Calculated properties

Zr₂RuIn in No. 123, pressure: 4 GPa / DFT (PBEsol) (remark: without LO-TO splitting) / top zone-centre optical mode: 217 1/cm
MgHfIr₂ in No. 71 / DFT (PBEsol) / atomic volume: 15.8 Å³ per atom
Ti₂Au in No. 139 / OFR2 / atomic volume: 16.7 Å³ per atom
Pb₄CdSTe₄ in No. 166, pressure: 2 GPa / SG4 / atomic volume: 29.1 Å³ per atom
ScNi in No. 221 / DFT (r2SCAN) / atomic volume: 15.6 Å³ per atom; vs experiment: volume 15.94 Å³/atom (diffraction)
NiSe₂ in No. 164, ε_biax = +2.4% in the (0001) plane, all other strains zero / vdW-DF-cx / DOS within ~0.2 eV of EF: 0.513 states/eV per atom / average Fermi velocity: 4.698 10⁵ m/s / strain energy per atom: 13.73 meV atom⁻¹ / average in-plane stress (tensile positive): 4.684 GPa
LaSc5O9 in Cm, -0.8% uniaxial strain along [010] / CAM-B3LYP+SOC / calculated band gap: 7.91 eV
TaTiGe in No. 189 / DFT (PBEsol) / arithmetic mean of the Voigt and Reuss shear moduli: 87.86 GPa / Hill-averaged Young's modulus: 227.1 GPa / C11: 290.4 GPa / C12: 119.3 GPa / C13: 141.8 GPa / C33: 255.0 GPa
MoN₂ in No. 194, +0.8% strain applied along the [11̄00] axis / RS-DDH / calculated band gap: 1.40 eV
Ba₃SrCu₂O₄Se₂ in No. 107 / DFT (r2SCAN) / atomic volume: 19.6 Å³ per atom
chalcopyrite ZnSnN₂ in No. 122, -1% strain applied along the [001] axis / DFT (r2SCAN) / lattice parameter along the a axis: 4.770 Å / cell length c: 9.488 Å / density: 6.525 g/cm^3 / mean nearest-neighbor separation: 2.058 Å / shortest bond length from Zn to its first coordination sphere: 2.053 Å / longest Zn bond length in the first coordination shell: 2.053 Å
Mo₃Rh₂Co in No. 187 / DFT (PBEsol) (remark: without LO-TO splitting) / top zone-centre optical mode: 242 1/cm
Fe₃Ni₃Sb₂As in No. 174 / DFT (r2SCAN) (remark: not the ground state) / total magnetic moment per atom: 0.90 μ_B/atom
Al₄P₂AsSb in No. 121 / GFN1-xTB (tight binding) / incompressibility: 70 GPa
SrPt₂ZnGa in No. 119 / DFT (r2SCAN) / basal-plane ρe-ph at room temperature: 13.70 uOhm cm / phonon contribution to the c-axis resistivity at room temperature: 17.18 uOhm cm / electron-phonon coupling parameter: 0.401 / electron mean free path at room temperature: 9.264 nm
Mg3ZnO4 in I-42m / DD-RSH-CAM / calculated minimum direct band gap: 6.298 eV